Compound & Space group & System & Functional & Remark & Result & observed \\
\hline
A15 AuTa3 & Pm-3n, cubic & +0.5% uniaxial strain along [001] & PBEsol & - & lowest optical phonon at the zone centre (negative if imaginary) 72.79 cm⁻¹ & - \\
AlV & P21/m, monoclinic & - & HSEsol & - & computed band gap 0.0 eV & - \\
CuSrSi & P63/mmc, hexagonal & - & LDA & - & computed band gap 0.0 eV & - \\
BeMgCsBr5 & P1, triclinic & - & HSE06 & - & formation energy -1.6 eV/atom & - \\
CrZnF6 & R-3, rhombohedral & -2.4% uniaxial strain along [0001] & PBEsol+SOC & - & net magnetic moment 0.2 μB/atom & - \\
Ta3NaLi2O9 & P-3m1, trigonal & - & PBEsol & without LO-TO splitting & highest zone-center phonon frequency 992 cm-1 & - \\
Al2Pt2La & I4/mmm, tetragonal & - & MS-PBEl & - & computed band gap 0.0 eV & - \\
PdBaO3 & P6322, hexagonal & - & HSE06 & - & computed smallest direct gap 3.621 eV & - \\
CaCd3Ru2Zn6 & R3m & - & vdW-DF-cx & - & density of states within about 0.4 eV of the Fermi level 0.431 states/eV per atom & - \\
Sn2VTiO8 & Immm, orthorhombic & - & PET-OMat-S (machine-learned potential) & - & volume 12 Å³/atom & - \\
Tl3YAc2Te6 & C2/m, monoclinic & +1% biaxial strain in the (010) plane & RS-DDH & - & computed band gap 1.7 eV & - \\
CaGa3 & Pm-3m & - & MACE-MPA-0 (machine-learned potential) & - & formation energy -0.3 eV/atom & - \\
Al2B4N5As & R3, rhombohedral & - & PET-OMAD-S (machine-learned potential) & - & elastic constant C44 79.12 GPa; Poisson's ratio (Hill average) 0.250; longitudinal speed of sound in a polycrystal 9.902 km/s; transverse speed of sound in a polycrystal 5.715 km/s; elastic Debye temperature 905.9 K & - \\
LuMn2Sb2 & P-3m1 & - & AM05+U & - & volume 22 Å³/atom & - \\
PtV5 & Cmmm, orthorhombic & - & MACE-MPA-0 (machine-learned potential) & - & lowest optical phonon at the zone centre (negative if imaginary) 136.4 cm⁻¹ & - \\
Ga2Ag2TeSe3 & C2, monoclinic & - & r²SCAN & - & volume 26 Å³/atom & - \\
Zn3Mg2S3Se2 & R3m, rhombohedral & on the lattice of Cd2Zn3S3Se2 & r2SCAN+D3(BJ) & - & computed smallest direct gap 2.006 eV & - \\
HfCu3S4 & P-43m & - & PET-OMat-S (machine-learned potential) & - & bulk modulus 36 GPa & - \\
AlTiO3 & R-3, rhombohedral & +1% biaxial strain in the (0001) plane & r²SCAN & - & lowest optical phonon at the zone centre (negative if imaginary) -608.2 cm⁻¹ & - \\
AuAgY2Te & P-6m2, hexagonal & at 1.5 GPa & PBEsol & - & lowest optical phonon at the zone centre (negative if imaginary) 43.48 cm⁻¹ & - \\
Sn4Ag4CaBa3 & C2, monoclinic & - & rev-vdW-DF2 & doubtful: it includes the strain energy of another functional's geometry & energy of mixing from BaAgSn and CaAgSn in the Imm2 structure 12.07 meV/atom & - \\
ZnRhHf4 & P4/mmm, tetragonal & - & TPSS & - & formation energy -0.4 eV/atom & - \\
ZnSn4S2Se3 & Imm2, orthorhombic & on the lattice of Cd4ZnS2Se3 & PET-OMat-S (machine-learned potential) & - & lowest optical phonon at the zone centre (negative if imaginary) 20.06 cm⁻¹ & - \\
Al3YO6 & R3, rhombohedral & - & HISS & - & computed band gap 8.1 eV & - \\
Al3P2As & I-4m2, tetragonal & +1.5% biaxial strain in the (001) plane & Hartree-Fock & - & computed smallest direct gap 8.275 eV & - \\
PbCrF6 & R-3 & - & SevenNet-0 (machine-learned potential) & doubtful: it relaxed to a cell whose proportions differ from the given one's by over 8% & shear modulus (Hill average) 11.39 GPa; Young's modulus (Hill average) 22.89 GPa; elastic constant C11 21.29 GPa; elastic constant C12 -8.50 GPa; elastic constant C13 6.88 GPa; elastic constant C33 28.12 GPa & - \\
AlCoIrTi & F-43m, cubic & - & r2SCAN-L & - & net magnetic moment 0.2 μB/atom & - \\
AgCuAl2 & R3m & - & r²SCAN & doubtful & mean Fermi velocity 7.900 10⁵ m/s & - \\
Li2BiSbO4 & P2/m & - & r²SCAN & - & hole mass (harmonic mean over directions) 1.133 m_e & - \\
Al3Ga2Sb3As2 & Imm2, orthorhombic & - & TM & - & volume 26 Å³/atom & - \\
Pb2Sn3Si3 & P3m1, trigonal & +1% biaxial strain in the (10-10) plane & PBEsol+D3(BJ) & doubtful: the k-mesh, or the interpolation on it, may be too coarse & mean in-plane stress, positive in tension 0.841 GPa & - \\
cristobalite-type germanium(IV) oxide & P41212, tetragonal & -0.5% biaxial strain in the (100) plane & r²SCAN & without LO-TO splitting & highest zone-center phonon frequency 947 cm-1 & unstrained GeO2 (rutile-type, P42/mnm): highest zone-centre phonon 873 cm⁻¹ (300 K, micro-Raman spectroscopy) \\